| formula | space group | case | theory | remark | result | observed |
|---|---|---|---|---|---|---|
| GeSi3 | P3m1, trigonal | (0001) plane strained biaxially by +1.2% | Tersoff (force field) | - | mean atomic volume 21.0 A^3/atom | - |
| Ta2NbPAs2 | Pm, monoclinic | - | DFT-PBEsol | - | average As-site bond length (5 nearest neighbors) 2.674 Å | - |
| Ga7AlSb3As5 | Cm, monoclinic | - | DFT-PBEsol | - | formation energy per atom -0.22 eV/atom | - |
| Mg2Cd3Zn3O8 | P3m1, trigonal | - | DFT-PBEsol | doubtful: the gap is so narrow that the bands may be inverted | directionally averaged hole effective mass (harmonic mean) 0.567 m0 | - |
| Cs2Sn4Cl5Br5 | Cm, monoclinic | - | HSE06@PBE | - | calculated band-gap energy 3.80 eV | - |
| CrSiTe3 | - | free-standing 2D crystal, biaxially strained in plane by +2% | DFT-HSE06 | - | electron affinity χ 4.39 eV | - |
| Y2Re2AlSb | Amm2, orthorhombic | constrained to the Y2Mn2AlSb lattice | DFT-PBE | - | average DOS within approximately ±0.2 eV of the Fermi level 0.613 states/eV per atom | - |
| alpha-YAl3 | - | (0001) plane strained biaxially by -3.6% | PET-OMAD-S (machine-learned potential) | - | strain energy per atom 18.69 meV per atom; avg. in-plane stress (+ = tension) -4.499 GPa | - |
| Sn2PtS3Se3 | Cm, monoclinic | (001) plane strained biaxially by +2.4% | HSE06@PBE | - | calculated band-gap energy 1.29 eV | - |
| MnS | R-3m, rhombohedral | (0001) plane strained biaxially by +1.6% | DFT-PBEsol | - | mean atomic volume 16.2 A^3/atom | unstrained MnS (F-43m): volume 21.95 Å³/atom (diffraction) |
| Ir | - | - | DFT-PBE | - | C44 259.3 GPa; Poisson's ratio (Hill) 0.235; speed of sound (longitudinal, polycrystalline) 5.414 km s⁻¹; S-wave velocity of the polycrystalline material 3.186 km s⁻¹; elastic-constant Debye temperature T_D 431.4 K | C44 256 GPa (fcc, 298 K), Poisson's ratio 0.26 (fcc, 298 K, annealed), longitudinal speed of sound 5.32 km/s (polycrystal), transverse speed of sound 3050 m/s, or 3.05 km/s (fcc), Debye temperature 420 K (calorimetric, fit of specific heat) |
| fluorite TiO2 | Fm-3m, cubic | - | DFT-PBEsol | - | directionally averaged hole effective mass (harmonic mean) 0.565 m0 | TiO2 (anatase, I41/amd): hole mass 0.8 m_e (298 K) |
| CuGaPCl | R3m, rhombohedral | [0001] axis strained uniaxially by +1.5% | DFT-PBE | - | strain energy per atom 1.120 meV per atom; uniaxial stress σ (positive in tension) 1.241 GPa | - |
| GaN | - | - | DFT-PBE | - | a-axis length 3.218 Å; lattice parameter c 5.243 Å; crystallographic density D_x 5.912 g/cm³; ⟨d_NN⟩ 1.967 Å; d_min(Ga–any atom) 1.967 Å | a = 3.189, c = 5.186 Å (wurtzite, single crystal, 5e+19 carriers per cm³, 298 K, platelets grown at high pressure, high free-electron concentration, X-ray diffraction), density 6.095 g/cm³ |
| Cd2HfZrO6 | P4/mmm, tetragonal | - | DFT-PBE | - | crystallographic density D_x 7.000 g/cm³; ⟨d_NN⟩ 2.228 Å; a-axis length 4.122 Å; lattice parameter c 8.246 Å; average Cd-site bond length (12 nearest neighbors) 2.915 Å | - |
| TiMoSe4 | P-6m2, hexagonal | +2% uniaxial deformation along [0001], cell otherwise fixed | DFT (LDA) | - | strain energy per atom 0.981 meV per atom; uniaxial stress σ (positive in tension) 0.805 GPa | - |
| LaH2F | P6/mmm | -0.8% uniaxial strain along [11-20] | SevenNet-0 (machine-learned potential) | - | strain energy per atom 0.332 meV per atom; uniaxial stress σ (positive in tension) -0.746 GPa | - |
| Sn2GeSi3N8 | Pm, monoclinic | (010) in-plane biaxial strain of -3%, no out-of-plane cell relaxation | DFT-PBE | - | calculated band-gap energy 2.15 eV | - |
| Cu3Se2 | P-421m, tetragonal | (001) plane strained biaxially by +2% | DFT-PBE | - | average DOS within approximately ±0.2 eV of the Fermi level 0.851 states/eV per atom; strain energy per atom 3.396 meV per atom; avg. in-plane stress (+ = tension) 1.474 GPa | - |
| ZrO2 | P42/nmc | +0.8% uniaxial strain along [100] | DFT-PBEsol | - | mean atomic volume 11.1 A^3/atom | unstrained ZrO2 (P42/nmc): volume 11.16 Å³/atom (diffraction) |
| NaLiBa2As2 | P-62m, hexagonal | - | DFT-PBE | - | mean atomic volume 29.6 A^3/atom | - |
| rock-salt NaF | Fm-3m, cubic | - | r2SCAN+rVV10 | - | Poisson's ratio (Hill) 0.229; speed of sound (longitudinal, polycrystalline) 6.452 km s⁻¹; S-wave velocity of the polycrystalline material 3.826 km s⁻¹; elastic-constant Debye temperature T_D 554.5 K | Poisson's ratio 0.24 (cubic, polycrystal, 293 K), longitudinal speed of sound 5.67 km/s (298 K), transverse speed of sound 3.33 km/s (isotropic speed), Debye temperature 492 K (NaCl structure, 298 K, from elastic constants) |
| Fe3Co2O5 | R-3m, rhombohedral | -1.5% uniaxial deformation along [0001], cell otherwise fixed | DFT-PBEsol | - | max. atomic spin moment m_s 3.465 Bohr magnetons | - |
| Sn2GeTe3 | P-3m1 | +1% biaxial strain in the (0001) plane | DFT-PBEsol | - | mean atomic volume 29.5 A^3/atom | - |
| Mg3V2As3 | R32, rhombohedral | - | DFT-PBEsol | - | net magnetization 0.55 μ_B/atom | - |
| SbGaS2Te | Imm2, orthorhombic | - | DFT (LDA) | doubtful: it includes the strain energy of another functional's geometry | formation energy per atom -0.23 eV/atom | - |
| CaNi2O4 | Cmcm, orthorhombic | - | DFT-r2SCAN | doubtful: it includes the strain energy of another functional's geometry | formation energy per atom -1.70 eV/atom | - |
| ZrTa3Nb4N8 | P3m1 | - | PET-OMAD-S (machine-learned potential) | without LO-TO splitting | ω_max(Γ) 659 cm⁻¹ | - |
| FeCo2Ni | Pmm2, orthorhombic | - | DFT-PBEsol | - | crystallographic density D_x 9.155 g/cm³; ⟨d_NN⟩ 2.444 Å; a-axis length 2.449 Å; lattice constant b 4.020 Å; lattice parameter c 4.281 Å; average Ni-site bond length (12 nearest neighbors) 2.461 Å | - |
| GaAl | R-3m, rhombohedral | (10-10) plane strained biaxially by +1.5% | DFT (LDA) | - | average DOS within approximately ±0.2 eV of the Fermi level 0.396 states/eV per atom; avg. in-plane stress (+ = tension) 1.072 GPa | - |
| Ag2SeP | R-3m, rhombohedral | P = 2.5 GPa | DFT-PBE | - | calculated band-gap energy 0.00 eV | - |
| PtNi3GeSi3 | Pm, monoclinic | applied [010]–[100] shear of +4.5% | DFT-PBE | - | average DOS within approximately ±0.2 eV of the Fermi level 0.296 states/eV per atom; strain energy per atom 8.826 meV per atom; τ_shear 4.562 GPa | - |